[GFN1-xTB (tight binding)] ordered Ga1.5Al0.5O3 (space group Cm), under uniaxial strain of +2% in the [001] direction, other dimensions fixed: strain energy Es = 3.063 meV per atom, axial stress under uniaxial loading (tensile positive) = 4.367 GPa
[PET-MAD-S 1.6+D3(BJ) (machine-learned potential)] orthorhombic silicon disulfide, under uniaxial strain of -2.25% in the [010] direction, other dimensions fixed: strain energy Es = 0.656 meV per atom, axial stress under uniaxial loading (tensile positive) = -0.371 GPa
[PBEsol] B3 Co1 Ni2 (space group Amm2), under biaxial strain of +3% in the (001) plane: calculated bandgap = 0.00 eV
[HSE06@PBE] La1 O6 Pb2 Ta1 (space group C2/m), under biaxial strain of +3% in the (001) plane: calculated direct band gap = 3.001 eV
[LDA] AlAs (space group P63/mmc): V/N = 25.5 Å^3/atom; vs experiment: AlAs (F-43m): volume = 22.67 Å³/atom (diffraction)
[r2SCAN] Al3 P1 Sb2 (space group I-4m2): calculated bandgap = 1.19 eV
[MACE-MPA-0 (machine-learned potential)] Al2 La1 O6 Y1 (space group P-3m1): shear modulus (VRH average) = 35.35 GPa, E_VRH = 98.24 GPa, stiffness matrix element C11 = 149.6 GPa, stiffness matrix element C12 = 137.7 GPa, stiffness matrix element C13 = 133.7 GPa, stiffness matrix element C33 = 268.8 GPa
[PBE] Cd6 S3 Se1 Te2 (space group P3m1), under biaxial strain of +1.5% in the (0001) plane: strain energy Es = 2.545 meV per atom, ⟨σ∥⟩ (tension positive) = 1.057 GPa
[r2SCAN+rVV10] I4 Pb1 Sn1 (space group R-3m): shear modulus (VRH average) = 7.07 GPa, E_VRH = 18.20 GPa, stiffness matrix element C11 = 27.84 GPa, stiffness matrix element C12 = 10.20 GPa, stiffness matrix element C13 = 8.73 GPa
[PET-OMat-S (machine-learned potential)] In3AlP2As2 (space group Cm), +1% biaxial strain in the (001) plane: V/N = 26.7 Å^3/atom
[r2SCAN] NbMo (space group Pm-3m): crystal density = 9.397 g/cm3, ⟨dNN⟩ = 2.788 Å, unit cell dimension a = 3.220 Å, minimum distance from Mo to any other atom = 2.788 Å
[SevenNet-0 (machine-learned potential)] titanium orthosilicate (TiSiO4) (space group Fmmm): V/N = 21.6 Å^3/atom